Computed values

RuFe2Ni (P4/mmm) / RPBE / magnetic moment 1.73 μB/atom
Ge3Si (R3m), (11-20) plane strained biaxially by +1.2% / SevenNet-0 (machine-learned potential) / energy relative to the unstrained cell 1.830 meV/atom / mean in-plane stress, positive in tension 1.069 GPa
Cd3S2Te (I-4m2) / PET-OMAD-S (machine-learned potential) / bulk modulus 52 GPa
Ta4TiN5 (P-6m2) / PET-OMat-S (machine-learned potential) / elastic constant C44 172.5 GPa / Poisson's ratio (Hill average) 0.233 / longitudinal speed of sound in a polycrystal 6.776 km/s / transverse speed of sound in a polycrystal 4.000 km/s / elastic Debye temperature 598.0 K
rock-salt NaBr (Fm-3m), at 6 GPa / rSCAN / electron effective mass 0.30 m_e
Li2CS3 (C2/m) / DFT (PBE) / formation energy -0.41 eV/atom
GeSi5N8 (Pm) / hybrid DFT (HSE06) / calculated smallest direct gap 5.590 eV
SrBiO2I (Cmcm), [100] axis strained uniaxially by -1.5% / DFT (PBEsol) / lattice constant a 5.762 Å / lattice constant b 13.49 Å / lattice constant c 5.748 Å / density 6.772 g/cm³ / mean distance to the nearest neighbour 2.527 Å / shortest distance from Sr to its first shell of neighbours 2.457 Å [experiment: SrBiO2I (Cmcm): a = 5.872, b = 13.534, c = 5.736 Å (diffraction, on the paper's own axes)]